Computed values

r²SCAN+U+rVV10 predicts that Cu(NO3)2 (P21/c) has a bulk elastic modulus of 18 GPa.

r²SCAN+rVV10 gives CoRuSbTe3 (P21) a bulk elastic modulus of 109 GPa.

r²SCAN predicts that CsPaO₃ (P6₃/mmc, #194) has a bulk elastic modulus of 104 GPa.

r²SCAN predicts that Ti24TaN26 (P3m1) has a bulk elastic modulus of 297 GPa.

r²SCAN predicts that DyOF (F4̄3m, #216) has a bulk elastic modulus of 164 GPa.

r²SCAN gives Gd₁₆CoSi₇O₄₀ (P1, #1) a bulk elastic modulus of 137 GPa.

r²SCAN gives LiTiRhGe (F4̄3m, #216) a bulk elastic modulus of 154 GPa.

PBEsol predicts that Na₃Ga₃(TeO₆)(AsO₄)₂ (P321, #150) has a bulk elastic modulus of 68 GPa.

PBEsol gives Ti3NbN5 (Cmcm) a bulk elastic modulus of 265 GPa.

r²SCAN predicts that Ca2CrN3 (P-1) has a bulk elastic modulus of 110 GPa.

r²SCAN+rVV10 predicts that BaLu2Hf4S12 (C2/m) has a bulk elastic modulus of 40 GPa.

PBEsol gives NbAs (Pmmn, #59) a bulk elastic modulus of 178 GPa. When NbAs (tetragonal, I41md) is measured, the bulk modulus is 180 GPa (high-pressure XRD).

r²SCAN+rVV10 gives Ba₃SnO (Imma, #74) a bulk elastic modulus of 42 GPa.

r²SCAN gives ScFeGa₅ (P4/mmm, #123) a bulk elastic modulus of 92 GPa.

r²SCAN+rVV10 gives Ba5Ag6C32 (P2/m) a bulk elastic modulus of 90 GPa.

r²SCAN predicts that Zr₃B₄C (R3̄m, #166) has a bulk elastic modulus of 236 GPa.

r²SCAN+rVV10 gives NaHgAs₇O₁₈ (R3m, #160) a bulk elastic modulus of 104 GPa.

r²SCAN gives NaSr₅GeSe₅ (Cm, #8) a bulk elastic modulus of 35 GPa.

r²SCAN gives Na2ZnNiO4 (P2/m) a bulk elastic modulus of 128 GPa.

r²SCAN predicts that La3In5O12 (Ia-3d) has a bulk elastic modulus of 131 GPa.

PBEsol gives YRhZrRuTe₂ (R3m, #160) a bulk elastic modulus of 128 GPa.

r²SCAN+rVV10 predicts that Tl₂Sr(SeO₄)₂ (R3̄m, #166) has a bulk elastic modulus of 46 GPa.

r²SCAN gives CaMgS₂ (R3̄m, #166) a bulk elastic modulus of 70 GPa.

r²SCAN+U predicts that CrNbO₄ (I4₁md, #109) has a bulk elastic modulus of 223 GPa. Experimentally, CrNbO4 (alloy, P42/mnm) has a bulk modulus of 180 GPa.

r²SCAN+rVV10 gives Nb3O7 (P21/m) a bulk elastic modulus of 76 GPa.

r²SCAN gives TiW₄ (I4/m, #87) a bulk elastic modulus of 268 GPa.

r²SCAN predicts that LiZnBe3AsTe3 (P3m1) has a bulk elastic modulus of 50 GPa.

r²SCAN+rVV10 predicts that Pb2CdS3 (P-3m1) has a bulk elastic modulus of 68 GPa.

r²SCAN predicts that Cs₂LiAlCl₆ (Fm3̄m, #225) has a bulk elastic modulus of 25 GPa.

PBEsol predicts that karrooite (MgTi2O5) (Cmcm) has a bulk elastic modulus of 172 GPa. Experimentally, it has a bulk modulus of 167 GPa (single crystal, high-pressure single-crystal X-ray diffraction to 8 GPa).

r²SCAN gives Cs2Ca4SiAs2 (I4/mmm) a bulk elastic modulus of 26 GPa.

r²SCAN predicts that YMnBi₂ (P6₃/mmc, #194) has a bulk elastic modulus of 56 GPa.